DFT results

Formula & Symmetry & System & Functional & Remark & Result & experiment \\
\hline
Zn3S2Te & P3m1 & - & hybrid DFT (HSE06) & - & computed smallest direct gap 1.161 eV & - \\
AlB2-type HfB$_2$ & No. 191 & at p = 12 GPa & DFT (PBEsol) & - & density of states within about 0.2 eV of the Fermi level 0.095 states/eV per atom; Drude plasma energy (mean over directions) 4.880 eV; Drude plasma energy (in the basal plane) 4.973 eV; Drude plasma energy (along c) 4.689 eV; resistivity times mean free path, ρλ (mean over directions) 20.98 10⁻¹⁶ Ω m²; resistivity times mean free path, ρλ (in the basal plane) 20.22 10⁻¹⁶ Ω m² & - \\
MgSiSb$_2$ & No. 33 & - & r2SCAN+D4 & - & volume 30.0 Å³/atom & - \\
AuInSSe & No. 160 & at p = 4 GPa & DFT (PBE) & - & volume 20.4 Å³/atom & - \\
Ge$_3$Si$_3$N$_8$ & No. 6 & +3% [100] uniaxial strain, lateral dimensions fixed & DFT (PBE) & - & mean distance to the nearest neighbour 1.786 Å; shortest distance from Si to its first shell of neighbours 1.749 Å; longest distance from Si to its first shell of neighbours 1.796 Å & - \\
Hf$_2$RuN$_3$ & No. 139 & - & DFT (PBE) & - & formation energy -1.08 eV/atom & - \\
In$_2$Ga$_3$P$_4$As & No. 44 & +1.6% (010) biaxial strain & DFT (PBE) & - & lattice constant a 4.114 Å; lattice constant b 4.016 Å; lattice constant c 29.23 Å; density 4.386 g/cm³; mean distance to the nearest neighbour 2.478 Å; shortest distance from In to its first shell of neighbours 2.561 Å & - \\
MgFeO$_3$ & No. 148 & +1.5% (0001) biaxial strain & CHGNet 0.3.0 (machine-learned potential) & - & volume 10.5 Å³/atom & - \\
YZrFe$_2$Co$_2$ & No. 44 & - & MACE-MPA-0 (machine-learned potential) & - & shear modulus (Hill average) 40.00 GPa; Young's modulus (Hill average) 107.8 GPa & - \\
L11 NiCu & - & -3.6% (0001) biaxial strain & DFT (PBEsol) & - & volume 10.3 Å³/atom & - \\
Ge$_5$Si$_2$C & No. 156 & +3% [11$\bar{2}$0] uniaxial strain & GFN1-xTB (tight binding) & - & density of states within about 0.2 eV of the Fermi level 0.113 states/eV per atom; energy relative to the unstrained cell 3.239 meV/atom; uniaxial stress, positive in tension 1.916 GPa & - \\
MnS & No. 225 & at p = 2 GPa & DFT (r2SCAN) & doubtful: it includes the strain energy of another functional's geometry & enthalpy relative to the NiAs type structure -364.1 meV/atom & - \\
BaSrNb$_2$O$_6$ & No. 123 & - & MACE-MPA-0 (machine-learned potential) & - & elastic constant C44 54.16 GPa; Poisson's ratio (Hill average) 0.306; longitudinal speed of sound in a polycrystal 6.554 km/s; transverse speed of sound in a polycrystal 3.465 km/s; elastic Debye temperature 479.2 K & - \\
Ge$_2$SeS & No. 26 & +2.4% equibiaxial strain in (001), other strain components zero & HSE06@PBE & - & computed smallest direct gap 1.877 eV & unstrained Ge2SeS (alloy, Pnma): smallest direct gap 1.38 eV (polarised absorption and photoreflectance) \\
ScAl$_5$N$_6$ & No. 12 & -2% [010] uniaxial strain & DFT (PBEsol) & - & electron effective mass 0.46 m_e & - \\
InGaPSb & R3m & - & PBE+D3(BJ) & - & volume 27.1 Å³/atom & - \\
CuO & No. 131 & +4.5% (100) biaxial strain & DFT (PBEsol) & - & density of states within about 0.2 eV of the Fermi level 0.559 states/eV per atom; mean Fermi velocity 2.996 10⁵ m/s; energy relative to the unstrained cell 37.33 meV/atom; mean in-plane stress, positive in tension 12.56 GPa & - \\
SMoO$_6$ & No. 123 & - & MACE-MPA-0 (machine-learned potential) & - & lowest optical phonon at the zone centre (negative if imaginary) -565.5 cm⁻¹ & - \\
Ti$_4$VCN$_4$ & No. 160 & - & SCAN & - & density of states within about 0.2 eV of the Fermi level 0.442 states/eV per atom & - \\
Nb$_4$Al$_3$C$_6$ & No. 194 & - & MACE-MPA-0 (machine-learned potential) & - & bulk modulus 257 GPa & - \\
LaScO$_3$ & No. 156 & - & SevenNet-0+D3(BJ) (machine-learned potential) & without LO-TO splitting & highest zone-center phonon 588 cm-1 & - \\
BiRuO$_3$ & No. 161 & +1.5% [0001] uniaxial strain & DFT (PBEsol) & - & density of states within about 0.2 eV of the Fermi level 0.714 states/eV per atom & - \\
Mn4SeTe3 & P4mm & - & DFT (LDA) & - & magnetic moment 0.00 μB/atom & - \\
Ag$_2$Te & No. 64 & - & PET-OMAD-S (machine-learned potential) & - & shear modulus (Hill average) 8.28 GPa; Young's modulus (Hill average) 23.79 GPa; energy relative to the P21/c structure 70.63 meV/atom; Poisson's ratio (Hill average) 0.437; longitudinal speed of sound in a polycrystal 2.991 km/s; transverse speed of sound in a polycrystal 0.997 km/s & - \\